First-principles data

Q: What does MACE-MPA-0 (machine-learned potential) give for NbHfCN (#156)?
A: The C44 is 128.6 GPa, the polycrystalline Poisson's ratio ν (Hill average) is 0.259, the isotropic aggregate V_P is 6.681 km/s, the polycrystalline transverse sound velocity is 3.810 km/s and the Debye characteristic temperature from elastic data is 557.1 K.

Task: estimate the PET-OMat-S (machine-learned potential) result for IrAgNiAl3 (P4mm).
Answer: C44 63.72 GPa, polycrystalline Poisson's ratio ν (Hill average) 0.319, isotropic aggregate V_P 5.075 km/s, polycrystalline transverse sound velocity 2.616 km/s and Debye characteristic temperature from elastic data 360.8 K

Task: estimate the GFN1-xTB (tight binding) result for wurtzite GaN (#186).
Answer: C44 42.48 GPa, polycrystalline Poisson's ratio ν (Hill average) 0.270, calculated Vickers hardness (empirical relation) 7.990 GPa, isotropic aggregate V_P 5.599 km/s, polycrystalline transverse sound velocity 3.141 km/s and Debye characteristic temperature from elastic data 443.0 K
As measured, it has a C44 of 105 GPa (wurtzite), a Poisson's ratio of 0.23 (biaxial strain, survey of literature data, x-ray lattice strain), a microindentation hardness of 10.2 GPa (wurtzite), a longitudinal speed of sound of 8 km/s (wurtzite), a transverse speed of sound of 4.44 km/s (from the single-crystal elastic constants) and a Debye temperature of 600 K (298 K).

Task: estimate the PET-OMat-S (machine-learned potential) result for ordered Sc₀.₅In₀.₅N (#166).
Answer: C44 74.32 GPa, polycrystalline Poisson's ratio ν (Hill average) 0.273, isotropic aggregate V_P 6.899 km/s, polycrystalline transverse sound velocity 3.856 km/s and Debye characteristic temperature from elastic data 553.9 K